[rigid-ion Morse (force field)] orthorhombic TiGe3O8 (space group Cmmm, #65): average volume per atom = 9.7 Å³/atom
[r2SCAN] tetragonal perovskite TiBaO3: CBM effective mass = 0.67 m₀ [measured: electron mass = 6.5 m_e]
[PET-OMAD-S (machine-learned potential)] monoclinic Zr2Cu (space group C2/m, #12), biaxially strained by -3.6% in the (010) plane, cell otherwise fixed: energy difference ΔE with respect to the unstrained lattice = 39.23 meV per atom, average in-plane normal stress (+ tensile, − compressive) = -10.04 GPa
[BLYP] Ru2Cl3Br3 (space group Amm2): DOS near EF (about ±0.2 eV) = 0.750 states/eV per atom
[r2SCAN+rVV10] trigonal ordered In0.75Ga0.25Se0.75S0.25 (space group P3m1, #156), +1% (0001) biaxial strain: computed band gap = 0.74 eV
[PET-OMat-S (machine-learned potential)] hexagonal Y5GaN6 (space group P-6m2, #187) (remark: without LO-TO splitting): maximum zone-center phonon frequency (no LO-TO splitting) = 691 1/cm
[r2SCAN] monoclinic PbSi5C3Ge3 (space group Cm, #8): formation energy from the elements = 0.26 eV atom⁻¹
[PBEsol] cubic CoMoW2 (space group Fm-3m, #225): average volume per atom = 14.3 Å³/atom
[PBEsol] trigonal ordered Hf1.5Zr0.5NbN3 (space group P-3m1, #164): DOS near EF (about ±0.4 eV) = 0.346 states/eV per atom
[PBEsol] wurtzite SiC, -1% axial strain in the [0001] direction: average volume per atom = 10.3 Å³/atom [measured: unstrained SiC (P63mc): volume = 10.34 Å³/atom (diffraction)]
[PBE] CoNiGeSi (space group P21/m), +1% biaxial strain in the (010) plane: DOS near EF (about ±0.2 eV) = 0.369 states/eV per atom
[HSE06@PBE] tetragonal ordered In0.75Ga0.25P (space group P-4m2, #115), -0.8% (001) biaxial strain: computed smallest direct gap = 1.325 eV [measured: In0.75Ga0.25P (P63mc): band gap = 1.6 eV (nanostructure, 10 K, photoluminescence assigned to band-to-band emission)]